Computed values

| crystal | space group | case | expt. | functional | remark | result |
|---|---|---|---|---|---|---|
| GeBi4Te7 | P-3m1 | -2.4% uniaxial strain along [11-20] | unstrained GeBi4Te7 (layered, alternating Bi2Te3 quintuple and GeBi2Te4 septuple layers, PbBi4Te7 type, P-3m1): band gap 0.17 eV (single crystal, 23 K, ARPES) | DD-r2SCANH | - | calculated minimum direct band gap 0.856 eV |
| TiWMoIr | F-43m | - | - | PET-OMat-S (machine-learned potential) | without LO-TO splitting | highest phonon wavenumber at q = 0 (without LO–TO splitting) 238 cm-1 |
| CdMg3S3Se | R3m | - | - | HSE06 | - | calculated minimum direct band gap 3.248 eV; reciprocal of the direction-averaged inverse hole effective mass 0.686 m0 |
| tetragonal AuF (gold(I) fluoride) | #141 | - | - | PBEsol | - | θD from elastic constants 116.6 K |
| orthorhombic BaCaCdAg | #38 | - | - | r2SCAN | - | resistivity ρ at 300 K 36 μΩ·cm |
| Ba3SrO8 | Immm | - | - | MACE-MPA-0+D3(BJ) (machine-learned potential) | - | polycrystalline shear modulus in the Voigt-Reuss-Hill approximation 32.02 GPa; modulus of elasticity (Hill average) 85.46 GPa; max. Γ phonon freq. (computed cell) 922.1 cm-1; Poisson's ratio from the Hill-averaged bulk and shear moduli 0.334; longitudinal acoustic velocity (polycrystalline average) 4.944 km s⁻¹; aggregate shear-wave velocity VS 2.466 km s⁻¹ |
| tetragonal Y2CuZnAs2O2 | #115 | - | - | r2SCAN | - | average volume per atom 17 Å3/atom |
| trigonal Hf3ZrBi2P2 | #156 | - | - | PBEsol | - | bulk modulus B 121 GPa |
| WMoPt2 | I4/mmm | on the lattice of WMoRh2 | - | vdW-DF-cx | - | calculated Eg 0.0 eV |
| tetragonal NaGa4 | #139 | - | - | r2SCAN | - | ρλ product along [001] 65.97 10⁻¹⁶ Ω m² |
| orthorhombic PdF4 (palladium tetrafluoride) | #43 | - | volume 12.57 Å³/atom (diffraction) | r2SCAN+D3(BJ)-ATM | - | average volume per atom 12 Å3/atom |
| tetragonal TiIrRhIn | #119 | under biaxial strain of +1% in the (001) plane | - | r2SCAN | - | DOS within ~0.2 eV of EF 0.293 states/eV per atom; mean Fermi speed 6.144 10⁵ m/s; energy relative to the unstrained structure 2.666 meV per atom; average of the two in-plane principal stresses (tension taken as positive) 2.769 GPa |
| rhombohedral Ta2VFe3 | #166 | - | - | PBEsol | - | DOS within ~0.4 eV of EF 1.213 states/eV per atom; spin polarisation in the vicinity of the Fermi level -12.03 %; polycrystalline shear modulus in the Voigt-Reuss-Hill approximation 97.84 GPa; modulus of elasticity (Hill average) 258.2 GPa; elastic stiffness coefficient c11 413.5 GPa; elastic stiffness coefficient c12 169.8 GPa |
| orthorhombic ordered Cd0.75Zn0.25Te | #38 | uniaxial strain ∥ [100]: -1.5% | - | HSE06 | without LO-TO splitting | highest phonon wavenumber at q = 0 (without LO–TO splitting) 160 cm-1 |
| tetragonal SrAg5Ga | #119 | - | - | r2SCAN | - | calculated density 8.285 g/cm³; mean nearest-neighbour distance 2.807 Å; lattice parameter a 7.196 Å; cell length c 5.393 Å; average Ga-site bond length (10 nearest neighbors) 2.888 Å |
| monoclinic AlInGaBAs4 | #6 | - | - | AM05 | doubtful | electron band mass 0.20 m0 |
| Au2CuSbSe4 | I-42m | - | - | PBEsol | - | θD from elastic constants 145.4 K |
| tetragonal ZrAuZn2 | #123 | - | - | PET-OMAD-S (machine-learned potential) | - | polycrystalline shear modulus in the Voigt-Reuss-Hill approximation 46.06 GPa; modulus of elasticity (Hill average) 121.5 GPa; elastic stiffness coefficient c11 155.1 GPa; elastic stiffness coefficient c12 106.6 GPa; elastic stiffness coefficient c13 88.79 GPa; elastic stiffness coefficient c33 134.8 GPa |
| orthorhombic ordered Ta1.5Nb2.5Pt | #38 | - | - | PET-MAD-S 1.6 (machine-learned potential) | - | heat of formation -0.2 eV per atom |
| tetragonal AlLaSn | #139 | - | - | HSE06 | - | calculated Eg 0.0 eV |
| trigonal CdZn5S5Se | #156 | - | - | PBEsol+D3(BJ) | doubtful: it includes the strain energy of another functional's geometry | heat of formation -0.8 eV per atom |
| tetragonal ordered Cd0.5Hg0.5Te | #122 | - | - | PBEsol | - | polycrystalline shear modulus in the Voigt-Reuss-Hill approximation 13.92 GPa; modulus of elasticity (Hill average) 37.57 GPa; elastic stiffness coefficient c11 52.53 GPa; elastic stiffness coefficient c12 36.11 GPa; elastic stiffness coefficient c13 36.22 GPa; elastic stiffness coefficient c33 52.41 GPa |
| cubic WMnNiAl | #216 | shear strain of +3% between the [001] and [110] directions | - | r2SCAN | without LO-TO splitting | highest phonon wavenumber at q = 0 (without LO–TO splitting) 352 cm-1 |
| monoclinic Ge5Pb3C6 | #8 | - | - | PBEsol | - | DOS within ~0.4 eV of EF 0.273 states/eV per atom |